SnV<sub>3</sub>Ta<sub>2</sub> (P6<sub>3</sub>/mmc, No. 194) was studied in DFT-PBEsol, where its single-crystal elastic constant C33 equals 333.2 GPa, its single-crystal elastic constant C44 equals 53.69 GPa and its Poisson's ratio ν<sub>H</sub> in the Hill approximation equals 0.369.
A neutral Si-site vacancy (site 6 of 6) in ordered Ge<sub>2.5</sub>Si<sub>4.5</sub>C (Pmm2, No. 25) (32-atom supercell, referenced to the pure elements) was studied in DFT (LDA) (remark: doubtful: it includes the strain energy of another functional's geometry), where its energy of formation equals 3.03 eV.
the Sn<sub>2</sub>Ni<sub>4</sub>YLa (11-20) surface (P-6m2, No. 187) (10.9 Å thin film) was studied in DFT-PBEsol, where its density of electronic states g(E) within roughly 0.2 eV on either side of the Fermi level equals 0.806 states/eV per atom.
Within PET-MAD-S 1.6 (machine-learned potential), a substitutional Br impurity at the S site (site 1 of 5) in 15R-ZnS (1/15 substitution) is found to have a ΔE<sub>sub</sub> of 1.11 eV.
RuMgAs (Pnma, No. 62) was studied in DFT (r2SCAN), where its cell parameter a equals 6.637 Å, its lattice parameter b equals 4.058 Å and its c lattice constant equals 7.176 Å.
Within DFT (r2SCAN), the Al<sub>6</sub>CuLa<sub>2</sub>Si<sub>4</sub> (10-11) surface (R-3m, No. 166) (3.6 Å thin film) is found to have a surface energy γ of 1.16 J/m2.
Within DFT (r2SCAN), a neutral N interstitial defect in Ga<sub>2</sub>Ag<sub>2</sub>Ca (P4/nmm, No. 129) (30-atom supercell, referenced to the pure elements) is found to have an energy of formation of 0.35 eV.
the InPd<sub>2</sub>Ti (10-10) surface (P6<sub>3</sub>/mmc, No. 194) (11.4 Å thin film) was studied in BEEF-vdW, where its density of electronic states g(E) within roughly 0.2 eV on either side of the Fermi level equals 0.782 states/eV per atom.
Within HISS, the (010) surface of MgCN2 (Pnma) (8.1 Å film) is found to have a calculated lowest direct band-gap energy E<sub>dir</sub> of 5.194 eV.
Ag1 As1 In2 Te2 (#119) was studied in DFT (r2SCAN), where its ρ equals 5.759 g cm⁻³, its mean nearest-neighbour distance equals 2.722 Å and its mean Ag–neighbor distance (4 nearest neighbors) equals 2.774 Å.
A substitutional Sb impurity at the As site (site 1 of 6) in Al<sub>4</sub>GaInAs<sub>6</sub> (P3m1, No. 156) (1/24 substitution) was studied in TASK, where its calculated largest spacing between adjacent energy levels near the Fermi level equals 1.524 eV and its calculated occupied-unoccupied gap equals 1.524 eV.
Within rev-vdW-DF2, RuSe<sub>2</sub> (C2/m, No. 12) is found to have an average volume per atom of 19.6 A^3/atom. When RuSe2 (Pa-3) is measured, the volume is 17.41 Å³/atom (diffraction).
A substitutional H impurity at the O site (site 3 of 4) in BaTeO<sub>4</sub> (P2<sub>1</sub>/c, No. 14) (1/32 substitution) was studied in DFT (r2SCAN), where its total magnetization of the cell equals 1 Bohr magnetons and its largest atomic spin magnetic moment equals 0.185 Bohr magnetons.
RhSc<sub>5</sub>Mg<sub>4</sub> (P4/mmm, No. 123) was studied in PET-OMAD-S (machine-learned potential), where its formation energy from the elements equals -0.22 eV atom⁻¹.
In<sub>5</sub>FeLa (P4/mmm, No. 123) was studied in DFT (r2SCAN) (remark: not the ground state), where its density of electronic states g(E) within roughly 0.4 eV on either side of the Fermi level equals 0.535 states/eV per atom, its DOS spin polarization near E<sub>F</sub> equals -19.21 % and its largest atomic spin magnetic moment equals 2.544 Bohr magnetons.
The (110) surface of K2Pd3Se4 (Fmmm) (10.9 Å film) was studied in DFT-PBEsol, where its surface energy γ equals 0.79 J/m2.
the InCaF<sub>6</sub> (001) surface (Fm-3m, No. 225) (12.9 Å thin film) was studied in vdW-DF3-opt1, where its density of electronic states g(E) within roughly 0.2 eV on either side of the Fermi level equals 2.002 states/eV per atom.
The (100) surface of AuAg2In (I4/mmm) (6.1 Å film) was studied in DFT (r2SCAN), where its surface energy γ equals 0.92 J/m2.
A substitutional Sn impurity at the P site (next to 4 In) in Ga<sub>4</sub>In<sub>3</sub>P<sub>4</sub>As<sub>3</sub> (R3m, No. 160) (1/12 substitution) was studied in hybrid DFT (HSE06) (remark: doubtful: it includes the strain energy of another functional's geometry), where its ΔE<sub>sub</sub> equals 2.16 eV.
A (100) slab of Sc<sub>5</sub>SbSe<sub>5</sub> (~12 Å thick, indexed on the ordered crystal's axes, outermost Sc replaced by In) was studied in optB88-vdW, where its density of electronic states g(E) within roughly 0.2 eV on either side of the Fermi level equals 0.188 states/eV per atom.
As substituting for Se (site 5 of 5) in Mg3Cd3Se5Te (P3m1) (1 in 20) was studied in DFT (r2SCAN) (remark: doubtful), where its total magnetization of the cell equals 0.984 Bohr magnetons.
Zr<sub>2</sub>HfCo<sub>6</sub>Si<sub>6</sub> (I4/mmm, No. 139) was studied in hybrid DFT (HSE06), where its density of electronic states g(E) within roughly 0.4 eV on either side of the Fermi level equals 0.293 states/eV per atom.
Tl<sub>2</sub>PdF<sub>6</sub> (Fm-3m, No. 225) was studied in hybrid DFT (HSE06), where its average volume per atom equals 18.9 A^3/atom.
Within SevenNet-l3i5 (machine-learned potential), InNaK<sub>2</sub>I<sub>4</sub> (P2/m, No. 10) is found to have a formation energy from the elements of -1.27 eV atom⁻¹.
A neutral C interstitial defect in Hf<sub>4</sub>SiN<sub>3</sub> (P6<sub>3</sub>/mmc, No. 194) (48-atom supercell, referenced to the pure elements) was studied in DFT (LDA) (remark: doubtful: it includes the strain energy of another functional's geometry), where its energy of formation equals -0.05 eV.
Within hybrid DFT (HSE06), a neutral Rb-site vacancy in Zn<sub>3</sub>Rb<sub>2</sub>S<sub>4</sub> (Ibam, No. 72) (supercell of 36 atoms) is found to have a calculated largest spacing between adjacent energy levels near the Fermi level of 3.830 eV and a calculated occupied-unoccupied gap of 0.000 eV.
Within hybrid DFT (HSE06), a substitutional B impurity at the P site (next to 3 Mo and 3 W) in MoW<sub>2</sub>TaP<sub>4</sub> (P3m1, No. 156) (1/16 substitution) is found to have a ΔE<sub>sub</sub> of 0.73 eV.
Within hybrid DFT (HSE06), the Cd<sub>2</sub>KF<sub>5</sub> (100) surface (Immm, No. 71) (3.5 Å thin film) is found to have a mean nearest-neighbour distance of 2.241 Å, a film thickness (nucleus to nucleus) of 3.273 Å and a shortest interatomic distance of 2.183 Å.
Within DFT-PBEsol, a substitutional Ag impurity at the Zn site in Ga<sub>2</sub>Zn<sub>2</sub>Au<sub>2</sub>Ca (R-3m, No. 166) (1/8 substitution) is found to have a density of electronic states g(E) within roughly 0.4 eV on either side of the Fermi level of 0.354 states/eV per atom.
A substitutional Cd impurity at the Au site in AuIr<sub>2</sub>Sc<sub>4</sub> (R-3m, No. 166) (1/4 substitution) was studied in r2SCAN+SOC, where its ΔE<sub>sub</sub> equals 1.33 eV.
Ga<sub>3</sub>In<sub>5</sub>As<sub>4</sub>Sb<sub>4</sub> (P1, No. 1) was studied in DFT (r2SCAN), where its cell parameter a equals 4.354 Å, its lattice parameter b equals 7.579 Å and its c lattice constant equals 14.94 Å.
AgPt<sub>2</sub>Mg<sub>4</sub> (R-3m, No. 166) was studied in LDA+SOC, where its average volume per atom equals 17.2 A^3/atom.